DFT results

PET-MAD-S 1.6 (machine-learned potential) run on CrB-type NiB, uniaxial [001] strain of +0.75% finished: volume per atom = 7.9 A^3/atom; vs experiment: unstrained NiB (Cmcm): volume 8.02 Å³/atom (diffraction)
PBEsol run on Cr1 Ge1 Se1 Te1 [R3m, #160] finished: volume per atom = 21.6 A^3/atom
PET-OMat-S (machine-learned potential) run on Mg1 O10 Sn4 Zn1 [Amm2, #38], under biaxial strain of +1% in the (001) plane finished: volume per atom = 13.8 A^3/atom
PBEsol run on Mg3 Se2 Te1 [P3m1, #156] finished: volume per atom = 28.4 A^3/atom